Computed values

V₂Nb₄C₃ (P3̄m1) by PET-OMat-S (machine-learned potential) -> volume 13 Å³/atom
MgMnGeO4 (Pnma) by PBE+U -> volume 12 Å³/atom
TiMn2 (P63/mmc) by MACE-MPA-0 (machine-learned potential) -> volume 13 Å³/atom; vs experimental value: volume = 13.38 Å³/atom (diffraction)
In4GaAlN6 (P3m1), -1% uniaxial strain along [11-20] by PET-OMat-S (machine-learned potential) -> volume 14 Å³/atom
K7CrSb4 (Pmn21) by PBE -> volume 39 Å³/atom
In₂NP (P3m1) by PBEsol -> volume 20 Å³/atom
SnGeF₈ (C2/m), under uniaxial strain of -1% in the [010] direction by LDA -> volume 11 Å³/atom
Pb₂TiHfO₆ (P4/mmm), external pressure of 2 GPa by PBEsol -> volume 13 Å³/atom
InAlO₃ (Cm), -1% (001) biaxial strain by PBEsol -> volume 11 Å³/atom
GeBiSbTe₄ (P2/m), +1% (100) biaxial strain by PET-OMat-S (machine-learned potential) -> volume 31 Å³/atom
AuIn₂ (Fm3̄m) by BLYP+SOC -> volume 28 Å³/atom; vs experimental value: volume = 22.91 Å³/atom (diffraction)
Pb₆OTe₅ (C2/m), +1.2% (001) biaxial strain by PET-OMat-S (machine-learned potential) -> volume 34 Å³/atom